| Crystal | Space group | Functional | Result | measured |
|---|---|---|---|---|
| monoclinic Li₂InAlSe₃S | Cm, No. 8 | HSE06 hybrid DFT | density 3.745 g/cm³; mean distance to the nearest neighbour 2.386 Å; lattice constant a 7.896 Å; lattice constant b 7.994 Å; lattice constant c 7.137 Å; β of the conventional cell 123.3 ° | - |
| HgZn3SeS3 | Pmm2 | HSE06 hybrid DFT | density 5.367 g/cm³; mean distance to the nearest neighbour 2.386 Å; lattice constant a 3.958 Å; lattice constant b 7.931 Å; lattice constant c 5.636 Å; mean distance from S to its 4 nearest neighbours 2.422 Å | - |
| trigonal PbCd₂Se₃ | P3m1, No. 156 | r2SCAN meta-GGA | density 5.775 g/cm³; mean distance to the nearest neighbour 2.702 Å; lattice constant a 4.367 Å; lattice constant c 23.29 Å; mean distance from the Pb site to its 4 nearest neighbours 2.960 Å | - |
| ZrSn3O8 | Pmmm | r2SCAN meta-GGA | density 6.442 g/cm³; mean distance to the nearest neighbour 2.071 Å; lattice constant a 3.215 Å; lattice constant b 6.774 Å; lattice constant c 6.810 Å | - |
| orthorhombic CaAg | Cmcm, No. 63 | GGA-PBEsol | density 4.742 g/cm³; mean distance to the nearest neighbour 2.972 Å; lattice constant a 4.092 Å; lattice constant b 11.21 Å; lattice constant c 4.518 Å; mean distance from the Ca site to its 7 nearest neighbours 3.155 Å | a = 4.052, b = 11.447, c = 4.644 Å (single crystal, single-crystal X-ray diffraction, on the paper's own axes) |
| LuSBr | Pmmn | rVV10 | density 5.682 g/cm³; mean distance to the nearest neighbour 2.713 Å; lattice constant a 3.976 Å; lattice constant b 5.309 Å; lattice constant c 7.944 Å; mean distance from the Lu site to its 6 nearest neighbours 2.722 Å | density 5.67 g/cm³ (FeOCl type, X-ray density) |
| rhombohedral LiNbSe₃ | R3c, No. 161 | HSE06 hybrid DFT | density 5.030 g/cm³; mean distance to the nearest neighbour 2.455 Å; lattice constant a 6.594 Å; lattice constant c 17.71 Å; mean distance from Nb to its 6 nearest neighbours 2.594 Å | - |
| orthorhombic AgGaSeTe | I2₁2₁2₁, No. 24 | r2SCAN meta-GGA | density 5.765 g/cm³; mean distance to the nearest neighbour 2.550 Å; lattice constant a 6.095 Å; lattice constant b 6.302 Å; lattice constant c 11.52 Å; mean distance from the Ga site to its 4 nearest neighbours 2.532 Å | - |
| tetragonal Ir₂GaAl | P4/mmm, No. 123 | r2SCAN meta-GGA | density 14.66 g/cm³; mean distance to the nearest neighbour 2.602 Å; lattice constant a 3.009 Å; lattice constant c 6.017 Å; mean distance from the Ir site to its 8 nearest neighbours 2.606 Å | - |
| trigonal CaZnO₂ | P3₁21, No. 152 | HSE06 hybrid DFT | density 4.119 g/cm³; mean distance to the nearest neighbour 2.018 Å; lattice constant a 5.474 Å; lattice constant c 6.406 Å; mean distance from the Ca site to its 4 nearest neighbours 2.295 Å | - |
| rhombohedral KIrS₂ | R-3m, No. 166 | r2SCAN meta-GGA | density 5.144 g/cm³; mean distance to the nearest neighbour 2.541 Å; lattice constant a 3.671 Å; lattice constant c 24.52 Å; mean distance from the K site to its 2 nearest neighbours 2.951 Å | - |
| NiTa2S6 | P42/mnm | r2SCAN meta-GGA | density 5.947 g/cm³; mean distance to the nearest neighbour 2.322 Å; lattice constant a 5.738 Å; lattice constant c 10.40 Å; mean distance from S to its 3 nearest neighbours 2.395 Å | - |